First-principles data

| compound | space group | system | theory | remark | ΔEf [eV atom⁻¹] | experimental value |
|---|---|---|---|---|---|---|
| fluorite-type cobalt disilicide | - | - | DFT (LDA) | - | -0.51 | formation enthalpy = -103 kJ/mol, or -0.357 eV/atom |
| Hf3ZrN4 | Pm-3m | - | DFT (r2SCAN) | - | -1.98 | - |
| Si₂TiZr | Pmc2₁ | - | DFT (LDA) | doubtful: it includes the strain energy of another functional's geometry | -0.88 | - |
| byströmite (magnesium antimonate) | - | - | DFT (PBEsol) | - | -1.81 | formation enthalpy = -1743 kJ/mol (bystromite (tetragonal), powder, 298.15 K, high-temperature oxide melt solution calorimetry) |
| AgZn₂ | P6₃/mmc | - | MACE-MPA-0 (machine-learned potential) | - | -0.03 | - |
| Zn7Hg2S3Te6 | Cm | - | DFT (r2SCAN) | - | -0.52 | - |
| NbTaTe₈ | P422 | - | DFT (PBEsol) | - | -0.31 | - |
| HfSe₂Te₂Zr | P2/m | 2D slab, 1-layer | DFT (r2SCAN) | doubtful: it includes the strain energy of another functional's geometry | -1.26 | - |
| B₆Co₂₃ | Fm3̄m | - | MACE-MPA-0 (machine-learned potential) | - | -0.15 | - |
| Ga₄In₂S₃Se₃ | Cm | 2D slab, 1-layer | r²SCAN+D3(BJ) | - | -0.67 | - |
| Ni2Cu2Al3In | I4mm | - | DFT (PBE) | - | -0.30 | - |
| CoRuSi₂ | P2₁ | - | DFT (PBE) | doubtful: it includes the strain energy of another functional's geometry | -0.50 | - |
| cadmium hafnate (CdHfO₃) | R3c | - | DFT (r2SCAN) | - | -2.76 | - |
| AsSb₃ | R3m | - | DFT (LDA) | - | 0.00 | - |
| AlInN₈Sc₂Y₄ | P1 | - | DFT (PBE) | - | -1.35 | - |
| O₈SiSn₃ | P2 | - | DFT (r2SCAN) | - | -2.03 | - |
| Fe2GeO4 | Fd-3m | - | DFT (PBE) | doubtful: it includes the strain energy of another functional's geometry | -1.24 | - |
| Ga₈S₂Se₃Te₃ | Pm | - | r²SCAN+D3(BJ) | - | -0.58 | - |
| Nb2C | P-3m1 | - | DFT (PBE) | - | -0.57 | Nb2C (phase not stated): formation enthalpy = -45.4 kcal/mol (298 K) |
| La2ScAlO6 | R-3 | - | DFT (LDA) | - | -3.85 | - |
| Ge₃MnNi₂Pd₃ | Amm2 | - | DFT (PBEsol) | - | -0.34 | - |
| MgP₄Si₂Zn | P2₁ | - | DFT (LDA) | doubtful: it includes the strain energy of another functional's geometry | -0.35 | - |
| C₂TaTi | P2/m | - | AM05 | doubtful: it includes the strain energy of another functional's geometry | -0.82 | - |
| Cu₃Sn | P6₃/mmc | - | DFT (PBE) | - | 0.01 | Cu3Sn (ε): formation enthalpy = -31 kJ/mol (298 K) |
| Ba₂O₆TiZr | Fm3̄m | - | DFT (PBE) | - | -3.19 | - |
| Bi₅Si₃ | Pm3̄m | - | RPBE | doubtful: it includes the strain energy of another functional's geometry | 0.46 | - |
| CeGe₂Ni₂ | I4/mmm | - | DFT (PBEsol) | - | -0.69 | - |
| Mo₂ReS₈Ti | Pmm2 | - | PBE+D3(BJ) | - | -0.93 | - |
| MoSi₄Ti | F222 | - | PW91 | doubtful: it includes the strain energy of another functional's geometry | -0.47 | - |
| InGa2AlAsN3 | Cm | - | PET-OMAD-S (machine-learned potential) | - | -0.31 | - |
| Bi₂Se₂Te | C2/m | 2D slab, 1-layer | PBE+D3(BJ) | - | -0.27 | - |
| LiNaNbO₆Ta | R3 | - | DFT (PBE) | - | -2.66 | - |